First-principles data

| compound | space group | case | experimental value | theory | remark | volume [Å³ per atom] |
|---|---|---|---|---|---|---|
| orthorhombic Ca3SeSi3 | Cmmm, No. 65 | - | - | HISS | - | 32.1 |
| trigonal PbBr2 | P3m1, No. 156 | - | PbBr2 (Pnma): volume 30.34 Å³/atom (diffraction) | LDA | - | 31.5 |
| trigonal PbHfSe3Te | P3m1, No. 156 | biaxially strained by +0.8% in the (0001) plane | - | HSE06+D3(BJ) | - | 26.2 |
| Ti2MoCu | P4/mmm | - | - | rev-vdW-DF2 | - | 15.0 |
| orthorhombic CuPt3Ti4 | Pmmm, No. 47 | - | - | r²SCAN | - | 15.0 |
| tetragonal MoSi2 | P4/mmm, No. 123 | - | MoSi2 (I4/mmm): volume 13.42 Å³/atom (diffraction) | LDA | - | 15.5 |
| BiMoN3 | Pmc21 | - | - | HSE06 | - | 14.2 |
| La3FeGe | P4mm | - | - | HSE06 | - | 27.5 |
| trigonal Sn2BO3Br | P321, No. 150 | - | - | PET-OMAD-S (machine-learned potential) | - | 19.0 |
| trigonal AlGa2BP4 | P3m1, No. 156 | biaxially strained by -1.5% in the (10-10) plane | - | r²SCAN | - | 17.8 |
| monoclinic SnSrP | P2_1/m, No. 11 | - | - | vdW-DF2 | - | 30.9 |
| Al5AsSb4 | R3m | at 1 GPa | - | PET-MAD-S 1.6 (machine-learned potential) | - | 27.7 |
| FrCsAgScCl6 | F-43m | - | - | PET-MAD-S 1.6 (machine-learned potential) | - | 28.8 |
| tetragonal Zn2MgSeTe2 | I-4m2, No. 119 | - | - | r²SCAN | - | 28.1 |
| PtAg2In | I-4m2 | - | - | HSEsol+SOC | - | 16.9 |
| monoclinic Mo2TaCN2 | Cm, No. 8 | - | - | r²SCAN | - | 10.4 |
| CdNiC2O6 | R-3 | -2% biaxial strain in the (0001) plane | - | r²SCAN | - | 10.0 |
| Li2MgTiSe4 | P2/m | - | - | r²SCAN | - | 19.5 |
| AlW3 | P4/mmm | - | - | HISS | - | 15.3 |
| cubic Al3BN4 | P-43m, No. 215 | external pressure of 3 GPa | - | r²SCAN | - | 9.1 |
| Ruddlesden-Popper Ba2SnO4 | I4/mmm | -1.6% biaxial strain in the (001) plane | unstrained Ba2SnO4 (I4/mmm): volume 16.17 Å³/atom (diffraction) | rev-vdW-DF2 | - | 16.2 |
| tetragonal NaBZrO4 | I-4, No. 82 | - | - | HSE06 | - | 13.8 |
| monoclinic Pt6SiGe3 | C2/m, No. 12 | +1.6% axial strain in the [100] direction | - | HSE06 | - | 15.8 |
| Ti5ZnAl4 | P4/mmm | - | - | vdW-DF3-opt2 | - | 15.7 |
| orthorhombic GaY3O6 | Cmc2_1, No. 36 | external pressure of 4 GPa | - | HSE06 | - | 12.9 |
| hexagonal ZnTi6Sb2 | P-62m, No. 189 | - | - | HSE06 | - | 17.7 |
| MgNi3S4 | P-43m | - | - | PET-OMat-S (machine-learned potential) | - | 17.2 |
| CsCl-type AlY | - | - | - | PET-OMAD-S (machine-learned potential) | - | 22.6 |
| rhombohedral In2B5P3As4 | R3m, No. 160 | - | - | GFN1-xTB (tight binding) | doubtful: this method may have relaxed the cell to another structure than the given one | 15.7 |
| tetragonal Cu2YbSi2 | I4/mmm, No. 139 | - | - | HSE06 | - | 16.1 |
| monoclinic Ag2Au3 | C2/m, No. 12 | biaxially strained by +2.4% in the (001) plane | - | EAM (force field) | - | 17.0 |
| cubic LuBa2PO6 | Fm-3m, No. 225 | - | - | MACE-MPA-0+D3(BJ) (machine-learned potential) | - | 12.5 |